[vdW-DF-cx] Ba3Sr2Ti5O15 (space group C2/m): heat of formation = -3.32 eV per atom
[r²SCAN+D4] β1-Ni₃Si: C33 = 359 GPa, C44 = 156 GPa, C66 = 156 GPa
[r²SCANh] CoFe2O4 (space group Imma): spin magnetic moment of Co = 2.56 Bohr magnetons, spin magnetic moment of Fe = 3.94 Bohr magnetons
[BEEF-vdW] 2H-WSe₂: lattice parameter along the a axis = 3.329 Å, unit-cell edge length c = 14.092 Å [measured: a = 3.28, c = 12.98 Å (hexagonal)]
[RPBE] alpha-Ge: ωTO(Γ) = 267 1/cm, Γ-point LO phonon wavenumber = 267 1/cm [measured: zone-centre TO phonon 301 cm⁻¹ (300 K), zone-centre LO phonon 299 cm⁻¹ (diamond, 298 K, bulk reference value, Raman)]
[rVV10] B2 AlNi: C33 = 208 GPa, C44 = 116 GPa, C66 = 116 GPa [measured: C44 116 GPa]
[HSE06] Zr3Al (space group Pm-3m): lattice parameter along the a axis = 4.369 Å [measured: a = 4.381 Å (L1_2)]
[PBEsol] InYBa₂Te₅ (space group Cmc2₁, No. 36): cell volume per atom = 34.9 Å^3/atom [measured: volume 35.49 Å³/atom (153 K, diffraction)]
[revTPSS] YFe3 (space group R-3m): lattice parameter along the a axis = 5.024 Å, unit-cell edge length c = 23.950 Å [measured: a = 5.133, c = 24.6 Å (PuNi3 type)]
[B3LYP] CeCo3B2 (space group P6/mmm): heat of formation = -0.22 eV per atom
[B3LYP] orthorhombic VCuLiO₄: lattice parameter along the a axis = 5.629 Å, cell length b = 5.735 Å, unit-cell edge length c = 9.351 Å [measured: a = 5.648, b = 5.786, c = 8.694 Å (single crystal, 1.6 K, single-crystal neutron diffraction, on the paper's own axes)]
[r²SCANh] orthorhombic Cs₂SO₄ (remark: without LO-TO splitting): maximum zone-center phonon frequency (no LO-TO splitting) = 1156 1/cm
[PBEsol] monoclinic Cu2GeS3 (space group Cc): cell volume per atom = 17.9 Å^3/atom
[QSGW] 2H-MoSe₂ (space group P6₃/mmc, No. 194), on the r2SCAN+rVV10 structure: calculated bandgap energy = 1.42 eV [measured: band gap 1.1 eV (2H, indirect, bulk)]
[BEEF-vdW] C16 NiZr₂: G_iso = 19.4 GPa, tensile modulus (isotropic) = 55.1 GPa, aggregate Poisson's ratio = 0.422, C11 = 158 GPa, C12 = 123 GPa, C13 = 87.8 GPa [measured: C11 159 GPa (CuAl2 (C16) type), C12 128.2 GPa (single crystal, 293 K), C13 85.7 GPa (single crystal, 293 K); NiZr2 (I4/mcm): Young's modulus 76.82 GPa (polycrystal, film, nanoindentation)]
[vdW-DF-cx] TiBa₂O₄ (space group P2₁/c, No. 14): lattice parameter along the a axis = 6.090 Å, cell length b = 7.638 Å, unit-cell edge length c = 11.783 Å, unit-cell angle β = 117.44 °
[r2SCAN] CuAl2-type Fe₂B: lattice parameter along the a axis = 5.093 Å, unit-cell edge length c = 4.237 Å [measured: a = 5.078 Å (CuAl2 type)]
[LAK] cristobalite-like BPO₄: heat of formation = -2.46 eV per atom
[BEEF-vdW] InPS₄ (space group I4̄, No. 82): heat of formation = -0.39 eV per atom
[PBE0] Cs2CdGe3S8 (space group P212121): lattice parameter along the a axis = 7.530 Å, cell length b = 13.564 Å, unit-cell edge length c = 17.207 Å [measured: a = 7.419, b = 12.51, c = 17.084 Å (293 K, diffraction, on the paper's own axes)]
[RPBE] ZnTe (space group F4̄3m, No. 216): cell volume per atom = 30.8 Å^3/atom [measured: volume 28.22 Å³/atom (diffraction)]
[PET-OMATPES (a learned potential that was trained on r²SCAN), at its own relaxed structure and not DFT's] AlB2-type TaB2 (space group P6/mmm): heat of formation = -0.68 eV per atom [measured: formation enthalpy -209.3 kJ/mol (298 K)]
[r²SCANh] rock-salt VN (space group Fm-3m): spin magnetic moment of V = 1.30 Bohr magnetons
[PBE] B2 AlRh: heat of formation = -1.08 eV per atom [measured: formation enthalpy -212.7 kJ/mol, or -1.102 eV/atom (powder, direct synthesis calorimetry)]